* ordered Mg0.75Zn0.25Cl2 (space group R-3m, No. 166): r2SCAN electronic band gap at the r2SCAN level without SOC 5.00 eV
* ZnP2N4 (space group R-3, No. 148): r2SCAN electronic band gap at the r2SCAN level without SOC 4.98 eV
* C8H12N8O5 (space group P-1, No. 2): r2SCAN electronic band gap at the r2SCAN level without SOC 3.33 eV
* ordered Rb0.5Li0.5LaSe2 (space group Cmcm, No. 63): r2SCAN electronic band gap at the r2SCAN level without SOC 2.04 eV
* NaZnPO4 (space group I-4, No. 82): r2SCAN electronic band gap at the r2SCAN level without SOC 4.69 eV
* 6H-CsCdCl3: r2SCAN electronic band gap at the r2SCAN level without SOC 3.31 eV [experiment: optical gap = 4.75 eV (optical absorption)]
* RuPSe (space group P2_1/c, No. 14): r2SCAN electronic band gap at the r2SCAN level without SOC 0.33 eV
* α-C2SH (Ca2SiO3(OH)2): r2SCAN electronic band gap at the r2SCAN level without SOC 5.42 eV
* Ba2ZnAsN (space group P21/m): r2SCAN electronic band gap at the r2SCAN level without SOC 0.91 eV
* PbBiSbO6 (space group P-31c, No. 163): r2SCAN electronic band gap at the r2SCAN level without SOC 1.77 eV
* KPtPaTe3 (space group Cmcm): r2SCAN electronic band gap at the r2SCAN level without SOC 0.35 eV
* Y2HgI6 (space group P-31m, No. 162): r2SCAN electronic band gap at the r2SCAN level without SOC 2.16 eV
* C15H12O7 (space group P-1, No. 2): r2SCAN electronic band gap at the r2SCAN level without SOC 2.72 eV
* ZnVAsO6 (space group P-31c, No. 163): r2SCAN electronic band gap at the r2SCAN level without SOC 1.64 eV
* C7H9NO2S (space group P1): r2SCAN electronic band gap at the r2SCAN level without SOC 4.33 eV
* NaTi2(AsO4)3 (space group R-3c, No. 167): r2SCAN electronic band gap at the r2SCAN level without SOC 3.00 eV